Simulation summary

Sn3Si2GeN8 (space group Cm) (at 2.5 GPa) was studied in HSE, where its calculated E$_{g}$^dir equals 2.478 eV and its hole effective mass (harmonic mean over directions) equals 0.695 m0. CsRb3P2Br10 (space group Pmm2) was studied in DD-PBE0+SOC, where its calculated E$_{g}$^dir equals 4.502 eV. triclinic C$_{10}$H$_{4}$O$_{2}$Se$_{4}$ (space group P$\bar{1}$, no. 2) was studied in rVV10 (remark: doubtful: the cell isn't fully relaxed), where its calculated E$_{g}$^dir equals 0.516 eV. RaP2O6 (space group P-31m) was studied in GGA-PBEsol, where its calculated E$_{g}$^dir equals 4.805 eV. Within evGW@r²SCAN, Na2RbAsF6 (space group Fm-3m) is found to have a calculated E$_{g}$^dir of 6.508 eV and a median optical transition energy of 12.83 eV. In experiments on unstrained CdSnO3 (Pnma), the band gap is 3.0 eV (powder). Within r²SCAN, rhombohedral CdSnO$_{3}$ (space group R$\bar{3}$c, no. 167) (ε$_{biax}$ = -1% in the (0001) plane) is found to have a calculated E$_{g}$^dir of 1.581 eV. Within rSCAN, cubic K$_{2}$TeBr$_{6}$ (-2% uniaxial deformation along [001]) is found to have a calculated E$_{g}$^dir of 2.454 eV. Within GW (G₀W₀@r²SCAN), monoclinic C$_{2}$H$_{2}$Cl$_{4}$ (space group P2$_{1}$/c, no. 14) (at 2 gigapascals) is found to have a calculated E$_{g}$^dir of 8.143 eV. tetragonal BeGa$_{2}$Te$_{4}$ (space group I$\bar{4}$, no. 82) (ε$_{biax}$ = -1% in the (001) plane) was studied in PBEsol+D3(BJ), where its calculated E$_{g}$^dir equals 1.214 eV. Within r²SCAN+D3(BJ)-ATM, Y2Ge2O7 (space group P43212) is found to have a calculated E$_{g}$^dir of 4.727 eV. CaTi2O4-type MgAl$_{2}$O$_{4}$ was studied in rMGGAC, where its calculated E$_{g}$^dir equals 6.422 eV. Within HSE06+D3(BJ), triclinic C$_{10}$H$_{8}$Br$_{2}$Cl$_{2}$N$_{2}$Pd (space group P$\bar{1}$, no. 2) is found to have a calculated E$_{g}$^dir of 4.219 eV.